Simulation summary

monoclinic Nb₁₀Mo intermetallic (space group C2/m, monoclinic), at 8 GPa by GFN1-xTB (tight binding) → volume per atom 17.6 Å^3/atom
Ba3SrNb2O9 (space group P63/mmc), +1% biaxial strain in the (0001) plane by GGA-PBEsol → volume per atom 16.5 Å^3/atom; vs measured: unstrained Ba3SrNb2O9 (P63/mmc): volume 16.33 Å³/atom (diffraction)
hexagonal SiP₂O₇ (space group P6₃/m, hexagonal), +1% biaxial strain in the (0001) plane by GGA-PBEsol → electron effective mass m* 0.54 m0
Ba2SrSb2 (space group P-3m1) by GGA-PBEsol → unit-cell parameter a 5.729 Å, unit cell dimension c 7.219 Å, crystallographic density Dx 4.902 g/cm3, average nearest-neighbor distance ⟨dNN⟩ 3.432 Å
orthorhombic V₃In intermetallic (space group Cmcm, orthorhombic), on the lattice of V3Al by GGA-PBEsol → K0 237 GPa
orthorhombic manganese selenide (MnSe₂) (space group Cmmm, orthorhombic) by PBEsol+DMFT → maximum PM-phase persistent d-shell moment 3.294 Bohr magnetons, max. d-shell μ_inst 3.538 Bohr magnetons
Zr2Nb3CrN6 (space group P3m1) by HSE (remark: doubtful: it includes the strain energy of another functional's geometry) → formation energy -1.21 eV atom⁻¹
rhombohedral indium hydride (InH₃) (space group R3̄c, rhombohedral), at 10 GPa by r²SCAN → volume per atom 9.2 Å^3/atom
orthorhombic tin platinum sulfide (SnPtS₄) (space group Imma, orthorhombic) by SG4 → electron effective mass m* 0.45 m0
orthorhombic yttrium chromium oxide (YCrO₃) (space group Pnma, orthorhombic), +1.6% uniaxial strain along [100] by vdW-DF (remark: not the ground state) → magnetic moment per atom 0.60 μ_B/atom
rhombohedral vanadium silver selenide (V₆AgSe₈) (space group R3̄, rhombohedral) by r²SCAN → formation energy -0.72 eV atom⁻¹
hexagonal CsBrCl₂ (space group P6₃/mmc, hexagonal), +1% biaxial strain in the (0001) plane by PBE0 → theoretical electronic band gap 4.70 eV
hexagonal ZrAgGa intermetallic (space group P6₃/mmc, hexagonal) by HSE → c33 123.6 GPa, c44 52.53 GPa, Poisson's ratio from the Hill-averaged bulk and shear moduli 0.302, longitudinal wave speed cL in a polycrystal 4.750 km s⁻¹, transverse wave speed cT in a polycrystalline solid 2.529 km s⁻¹, Debye temperature derived from elastic moduli 318.8 K
monoclinic Y₃Sc₃AsTe₅ (space group Cm, monoclinic) by PET-MAD-S 1.6 (machine-learned potential) → K0 58 GPa
Al4NSb3 (space group Cm) by SevenNet-l3i5 (machine-learned potential) → formation energy -0.15 eV atom⁻¹
cubic Pt₂Au intermetallic (space group Fd3̄m, cubic) by DFT-LDA → mean density of states in a window of roughly ±0.2 eV centred on EF 0.530 states/eV per atom
In4Al3P5As2 (space group R3m), at 6 GPa by HSE → theoretical electronic band gap 1.64 eV
monoclinic Y₆As₂SbBi₃ (space group C2/m, monoclinic), at 4 GPa by r²SCAN → volume per atom 27.3 Å^3/atom
LaPtAs (space group I41md) by GGA-PBEsol → lowest Γ-point phonon frequency excluding acoustic modes (imaginary reported as negative) 39.08 cm^-1
monoclinic Ag₃POSe₃ (space group Cm, monoclinic) by r²SCAN → volume per atom 22.8 Å^3/atom
tetragonal CeSF (space group P4/nmm, tetragonal) by PBEsol+SOC → theoretical electronic band gap 0.00 eV; vs measured: optical gap 2.3 eV (tetragonal, PbFCl type, diffuse reflectance)
orthorhombic CoPtNi₃Al₃ intermetallic (space group Amm2, orthorhombic) by DFT-LDA → mean density of states in a window of roughly ±0.2 eV centred on EF 0.635 states/eV per atom
tetragonal La₃Au₂ intermetallic (space group P4/mbm, tetragonal) by HSE (remark: without LO-TO splitting) → ω_max(Γ) 109 cm^-1
orthorhombic lutetium palladium boride (Lu₂Pd₅B₄) (space group Fmmm, orthorhombic) by GGA-PBEsol → formation energy -0.40 eV atom⁻¹